{"compound": "SnSiGe2", "space_group": "P3m1", "system": "+3% biaxial strain in the (0001) plane", "method": "PET-OMat-S (machine-learned potential)", "average volume per atom [Å³/atom]": 27}
{"compound": "MnGa4", "space_group": "Im-3m", "system": "-1% biaxial strain in the (111) plane", "method": "HSE06", "theoretical VBM–CBM gap [eV]": 0.0, "experimental value": "unstrained MnGa4 (Im-3m): band gap = 0 eV (a metal, no gap)"}
{"compound": "Au2AgAl", "space_group": "Cmmm", "method": "r2SCAN", "average volume per atom [Å³/atom]": 17}
{"compound": "Ba3Ca3SeS5", "space_group": "Cm", "method": "r2SCAN", "remark": "doubtful", "CBM effective mass [m_0]": 0.43}
{"compound": "rock salt yttrium mononitride", "space_group": "Fm-3m", "system": "+2.4% shear strain between [001] and [110]", "method": "HSE06", "lowest zone-center optical phonon frequency (negative if imaginary) [cm^-1]": 199.2}
{"compound": "Ti3Co", "space_group": "P63/mmc", "system": "on the lattice of Ti3Ga", "method": "PET-OMat-S (machine-learned potential)", "lowest zone-center optical phonon frequency (negative if imaginary) [cm^-1]": -145.4}
{"compound": "CaCu2Au3", "space_group": "P6/mmm", "method": "vdW-DF2", "heat of formation [eV/atom]": -0.4}
{"compound": "zinc(II) oxide", "system": "+0.5% uniaxial strain along [1-100]", "method": "optB88-vdW", "strain energy per atom [meV atom⁻¹]": 0.113, "uniaxial normal stress (compression negative) [GPa]": 0.569}